Within PET-MAD-S 1.6 (machine-learned potential), CoSe2 (cobalt diselenide) (space group C2/m, no. 12) (at a pressure of 3 GPa) is found to have an average volume per atom of 16.7 Å³/atom. In experiments on CoSe2 (Pa-3) at ambient pressure, the volume is 16.76 Å³/atom (diffraction). Within r²SCAN, Nb3B2 (space group P4/mbm, no. 127) (under uniaxial strain of +2% in the [110] direction) is found to have an average volume per atom of 12.8 Å³/atom. Sr2ScNbO6 (space group P4/mcc) was studied in HSE06, where its average volume per atom equals 13.1 Å³/atom. Within SCAN, W2CrMn (space group Fm-3m) is found to have an average volume per atom of 13.3 Å³/atom. Within PBEsol, FeHf2Si2 (space group P4/mbm, no. 127) is found to have an average volume per atom of 15.2 Å³/atom. TaPd4 (space group I4/m) was studied in MACE-MPA-0 (machine-learned potential), where its average volume per atom equals 15.6 Å³/atom. Within MACE-MPA-0 (machine-learned potential), KLiTlAs (space group R3m) is found to have an average volume per atom of 29.2 Å³/atom. Within LDA, nevskite (bismuth monoselenide) is found to have an average volume per atom of 28.3 Å³/atom. In experiments on BiSe (Fm-3m), the volume is 26.87 Å³/atom (diffraction).